Computed values

When In6P3As2Sb (P-4m2) (at 6 GPa) is calculated with PET-OMAD-S (machine-learned potential), the atomic volume is 25.4 Å^3/atom. We ran r2SCAN on Au$_{3}$In (Fm$\bar{3}$m, No. 225) and found that its atomic volume is 18.5 Å^3/atom. Measurements on Au3In (Pmmn) find a volume of 17.98 Å³/atom (diffraction). We ran Tersoff (force field) on Ge$_{5}$Si$_{7}$ (Cm, No. 8) (under biaxial strain of -1% in the (001) plane) and found that its atomic volume is 20.8 Å^3/atom. When In$_{3}$As$_{2}$Sb (I$\bar{4}$m2, No. 119) is calculated with PBEsol, the atomic volume is 30.1 Å^3/atom. When SrCaSi (Pnma, No. 62) (under biaxial strain of +2% in the (001) plane) is calculated with PBEsol, the atomic volume is 30.0 Å^3/atom. As measured, unstrained SrCaSi (Pnma) has a volume of 30.63 Å³/atom (diffraction). We ran MACE-MPA-0 (machine-learned potential) on Fe$_{2}$CoPdNi$_{4}$ (C2/m, No. 12) (uniaxial strain ∥ [010]: +0.75%) and found that its atomic volume is 11.9 Å^3/atom. When SmNi9In2 (P4/mbm, No. 127) is calculated with PBE, the atomic volume is 13.8 Å^3/atom. We ran MACE-MPA-0 (machine-learned potential) on NaScMn$_{4}$As$_{4}$ (C2/m, No. 12) (under biaxial strain of +2% in the (010) plane) and found that its atomic volume is 16.8 Å^3/atom. We ran r2SCAN on Ge$_{2}$BiSbTe$_{5}$ (Cm, No. 8) and found that its atomic volume is 32.8 Å^3/atom. When CdZnSeTe (R3m) (+0.8% biaxial strain in the (0001) plane) is calculated with Stillinger-Weber (force field), the atomic volume is 28.4 Å^3/atom. We ran PET-MAD-S 1.6 (machine-learned potential) on TaNSe (P21/c) and found that its atomic volume is 14.7 Å^3/atom. We ran PBE+D3(BJ) on SbAlSeTe$_{2}$ (R3m, No. 160) and found that its atomic volume is 26.8 Å^3/atom. We ran PBEsol on SrHfMo$_{2}$P$_{6}$ (Pma2, No. 28) and found that its atomic volume is 17.3 Å^3/atom. We ran LDA on CaPb2 (P63/mmc) and found that its atomic volume is 29.1 Å^3/atom. When In$_{3}$AlN$_{4}$ (Pc, No. 7) is calculated with GFN1-xTB (tight binding), the atomic volume is 16.0 Å^3/atom. We ran vdW-DF on AlIn2GaO6 (R3) and found that its atomic volume is 11.7 Å^3/atom. When PbTiO$_{2}$S (Amm2, No. 38) (under 12 GPa pressure) is calculated with revTPSS, the atomic volume is 14.2 Å^3/atom. When gallium-I (under biaxial strain of -1.2% in the (001) plane) is calculated with RPBE+D3, the atomic volume is 19.8 Å^3/atom. When unstrained Ga (Cmce) is measured, the volume is 19.59 Å³/atom (diffraction). We ran r2SCAN on bcc tantalum and found that its atomic volume is 18.1 Å^3/atom. When Ta (Im-3m) is measured, the volume is 18.01 Å³/atom (diffraction). We ran r2SCAN on Al$_{2}$PAs (Pmn2$_{1}$, No. 31) and found that its atomic volume is 21.6 Å^3/atom. We ran MACE-MPA-0 (machine-learned potential) on Sc$_{2}$GaAlO$_{6}$ (Cm, No. 8) and found that its atomic volume is 11.1 Å^3/atom. We ran PBE+D3(BJ) on NbTi$_{2}$MoS$_{8}$ (P$\bar{6}$m2, No. 187) (uniaxial strain ∥ [11$\bar{2}$0]: -1.6%) and found that its atomic volume is 17.9 Å^3/atom. We ran r2SCAN on cubic perovskite barium titanate and found that its atomic volume is 12.7 Å^3/atom. Experimentally, it has a volume of 13.14 Å³/atom (298 K, diffraction). We ran PBEsol on HfTaC2 (R-3m) and found that its atomic volume is 11.6 Å^3/atom. When zincblende cadmium selenide (F$\bar{4}$3m, No. 216) is calculated with MS2, the atomic volume is 28.5 Å^3/atom. In experiments on CdSe (P63mc), the volume is 28.05 Å³/atom (diffraction). When ordered PbS0.25Se0.25Te0.5 (P2/m, no. 10) is calculated with PET-MAD-S 1.6 (machine-learned potential), the atomic volume is 31.6 Å^3/atom. When chalcopyrite copper gallium diselenide is calculated with PBE, the atomic volume is 22.6 Å^3/atom. In the lab, it shows a volume of 21.76 Å³/atom (293 K, diffraction). When HfTi$_{2}$V$_{2}$N$_{5}$ (R$\bar{3}$m, No. 166) (uniaxial strain ∥ [0001]: +1.6%) is calculated with GFN1-xTB (tight binding) (remark: doubtful: it relaxed to a cell whose proportions differ from the given one's by over 8%), the atomic volume is 8.7 Å^3/atom. We ran PBE on NbTi$_{3}$O$_{8}$ (C2/m, No. 12) (uniaxial strain ∥ [100]: -2.4%) and found that its atomic volume is 11.0 Å^3/atom. When CdZnS$_{2}$ (P$\bar{4}$m2, No. 115) is calculated with PBE+D4, the atomic volume is 22.4 Å^3/atom. When ZrWTe8 (P422) (-1% biaxial strain in the (110) plane) is calculated with PET-MAD-S 1.6 (machine-learned potential), the atomic volume is 30.3 Å^3/atom. We ran r2SCAN on CaCu2S2 (I4/mmm) and found that its atomic volume is 16.7 Å^3/atom.